We ran LAK on cubic MgRh$_3$B [Pm$\bar{3}$m, #221] and found that its formation enthalpy is -0.4 eV atom⁻¹.

We ran DSH on monoclinic ordered Cs$_{0.25}$Rb$_{0.25}$K$_{0.5}$Br [P2/m, #10] and found that its calculated E$_g$ is 7.6 eV.

We ran HSEsol on tetragonal BaAuMg$_2$Si [I4mm, #107] (fixed BaAuIn$_2$Si cell) and found that its calculated E$_g$ is 0.0 eV.

When diyttrium carbide electride [R$\bar{3}$m, #166] (-1.6% equibiaxial strain in (0001)) is calculated with optB88-vdW, the volume per atom is 22 Å³/atom. Experimentally, unstrained Y2C (R-3m) has a volume of 22.71 Å³/atom (diffraction).

When Hf3NbAl2C2 [P3m1] is calculated with optB88-vdW, the N(E) within ~0.2 eV of E$_F$ is 0.345 states/eV per atom.

We ran DFT (r2SCAN) on hexagonal PtRh [P$\bar{6}$m2, #187] and found that its lowest optical phonon frequency at Γ (imaginary shown as negative) is 74.08 1/cm, its ab-plane electron-phonon resistivity at 300 K is 20.60 μΩ cm, its e-ph resistivity at 300 K (I ∥ c) is 18.73 μΩ cm, its total EPC strength λ is 0.929 and its mean free path l$_e$ of conduction electrons at 300 K is 2.407 nm.

When cubic PdAl$_2$ [Fm$\bar{3}$m, #225] (+2.4% equibiaxial strain in (001)) is calculated with optB88-vdW, the N(E) within ~0.2 eV of E$_F$ is 0.400 states/eV per atom, the average v$_F$ is 10.33 10⁵ m/s, the elastic strain energy is 7.937 meV/atom and the average of the two in-plane principal stresses (tension taken as positive) is 2.935 GPa.

When SrHfF6 [R-3m] is calculated with r2SCAN+D3(BJ)-ATM (remark: doubtful), the hole eff. mass (directional harmonic avg.) is 2.911 m0.

We ran DFT (LDA) on rhombohedral Sc$_2$SnSb [R$\bar{3}$m, #166] and found that its formation enthalpy is -0.8 eV atom⁻¹.

When monoclinic InAl$_2$SbAs$_2$ [Cm, #8] is calculated with revTPSS, the CBM effective mass is 0.08 m0.

We ran BLYP on ZrAgAl [P-6m2] and found that its N(E) within ~0.2 eV of E$_F$ is 0.741 states/eV per atom, its average v$_F$ is 3.321 10⁵ m/s, its G$_{Hill}$ is 46.30 GPa, its aggregate Young's modulus Y (VRH) is 119.7 GPa, its elastic stiffness constant C$_{11}$ is 165.9 GPa and its elastic stiffness constant C$_{12}$ is 66.54 GPa.

We ran PET-MAD-S 1.6 (machine-learned potential) on rhombohedral K$_2$LiAs [R3m, #160] (remark: without LO-TO splitting) and found that its ω$_{max}$(Γ) is 286 1/cm.

When orthorhombic ordered Mg$_{0.25}$Zn$_{0.75}$O [Pmmm, #47] is calculated with DFT (PBEsol), the formation enthalpy is -1.7 eV atom⁻¹.

We ran DFT (PBEsol) on orthorhombic Al$_2$S$_2$Se [Imm2, #44] (remark: doubtful) and found that its direction-averaged optical dielectric constant is 5.523 and its long-wavelength refractive index n$_∞$ averaged over polarisation directions is 2.350.

We ran DFT (PBEsol) on orthorhombic ordered Sn$_{0.5}$Ge$_{0.5}$ [Imm2, #44] (remark: metallic, and in good metals electrons carry most of the heat; the lattice part leaves out scattering by electrons, so may be too high) and found that its lowest optical phonon frequency at Γ (imaginary shown as negative) is 52.68 1/cm, its isotropic average of the lattice thermal conductivity tensor at 300 K is 17.01 W/mK and its directionally averaged lattice thermal conductivity at 300 K without isotope scattering is 18.10 W/mK.

We ran r2SCAN+D3(BJ) on Sn2PtS4Se2 [C2/m] (-0.5% biaxial strain in the (100) plane) and found that its largest S–ligand distance in the first coordination shell is 2.588 Å and its out-of-plane strain ε$_⊥$ for the (100) orientation is 0.690 %.

When rhombohedral CsRbS [R$\bar{3}$m, #166] is calculated with PET-OMAD-S (machine-learned potential), the elastic stiffness constant C$_{44}$ is 7.80 GPa, the isotropic Poisson ratio (VRH) is 0.333, the longitudinal wave velocity of the polycrystalline aggregate is 2.620 km s⁻¹, the v$_t$ (polycrystal) is 1.312 km s⁻¹ and the θ$_D$ from the mean sound velocity is 127.9 K.

When orthorhombic Mo$_3$Cu [Immm, #71] (fixed Mo$_3$Ag cell) is calculated with DFT (LDA), the calculated E$_g$ is 0.0 eV.

We ran PET-OMat-S+D3(BJ) (machine-learned potential) on monoclinic YAgTe$_2$ [P2/m, #10] (remark: doubtful) and found that its isotropic average of the lattice thermal conductivity tensor at 300 K is 0.799 W/mK and its directionally averaged lattice thermal conductivity at 300 K without isotope scattering is 0.800 W/mK.

We ran DFT (r2SCAN) on rhombohedral CdIn$_2$SiO$_6$ [R3, #146] (+1.5% equibiaxial strain in (0001)) and found that its elastic strain energy is 6.399 meV/atom and its average of the two in-plane principal stresses (tension taken as positive) is 5.896 GPa.

We ran DFT (r2SCAN) on rhombohedral Ca$_2$LaTaO$_6$ [R$\bar{3}$, #148] (+1.6% equibiaxial strain in (0001)) and found that its static dielectric constant ε$_0$ is 30. As measured, unstrained Ca2LaTaO6 (P21/c) has a static permittivity of 23 (ceramic, at microwave frequency).

When wulfenite (lead molybdate) (P = 9 GPa) is calculated with B3LYP, the volume per atom is 14 Å³/atom. As measured, PbMoO4 (I41/a) at ambient pressure has a volume of 14.88 Å³/atom (diffraction).

When hexagonal VNbCSn [P$\bar{6}$m2, #187] is calculated with PET-MAD-S 1.6 (machine-learned potential), the elastic stiffness constant C$_{44}$ is 88.51 GPa, the isotropic Poisson ratio (VRH) is 0.260, the longitudinal wave velocity of the polycrystalline aggregate is 5.573 km s⁻¹, the v$_t$ (polycrystal) is 3.175 km s⁻¹ and the θ$_D$ from the mean sound velocity is 429.4 K.

We ran DFT (PBEsol) on tetragonal RhPt$_4$Au$_4$ [I4/mmm, #139] and found that its v$_t$ (polycrystal) is 1.645 km s⁻¹ and its θ$_D$ from the mean sound velocity is 221.2 K.

We ran hybrid DFT (HSE06) on tetragonal HfTiIn [P4/nmm, #129] (fixed HfZrIn cell) and found that its lowest optical phonon frequency at Γ (imaginary shown as negative) is -108.2 1/cm.

We ran AM05 on tetragonal barium antimonate [P4/mmm, #123] (+1% equibiaxial strain in (001)) and found that its N(E) within ~0.2 eV of E$_F$ is 0.251 states/eV per atom.

We ran hybrid DFT (HSE06) on tetragonal Mg$_3$Cu$_2$In [P4/mmm, #123] (+1.5% equibiaxial strain in (001)) (remark: doubtful: this method may have relaxed the cell to another structure than the given one) and found that its elastic strain energy is 3.164 meV/atom and its average of the two in-plane principal stresses (tension taken as positive) is 1.401 GPa.

We ran DFT (r2SCAN) on Lu4Se5S [Pm] and found that its CBM effective mass is 0.63 m0.

When tetragonal Co$_4$Si [I4/m, #87] is calculated with DFT (r2SCAN), the cell parameter a is 5.494 Å, the unit-cell edge length c is 3.588 Å, the crystal density is 8.089 g/cm^3, the average nearest-neighbor distance ⟨d$_{NN}$⟩ is 2.436 Å and the mean Si–neighbor distance (12 nearest neighbors) is 2.486 Å.

When monoclinic Ca$_2$S$_3$O$_3$ [C2, #5] is calculated with DFT (r2SCAN), the crystal density is 2.680 g/cm^3, the average nearest-neighbor distance ⟨d$_{NN}$⟩ is 1.858 Å, the cell parameter a is 6.831 Å, the lattice parameter b is 5.964 Å, the unit-cell edge length c is 7.403 Å and the β angle of the conventional unit cell is 112.8 deg.

We ran SOGGA on trigonal Cu$_3$Sc$_3$SeS$_5$ [P31m, #157] (remark: doubtful: it relaxed to a cell whose proportions differ from the given one's by over 8%) and found that its hole eff. mass (directional harmonic avg.) is 0.483 m0.

We ran optB88-vdW on monoclinic ordered LiTlS$_{0.5}$Te$_{1.5}$ [C2, #5] and found that its volume per atom is 32 Å³/atom.